r²SCAN-L predicts that B2 MgLa (Pm-3m) has an average volume per atom of 30.8 Å³/atom. Experiment gives MgLa (Pm-3m) a volume of 31.05 Å³/atom (diffraction).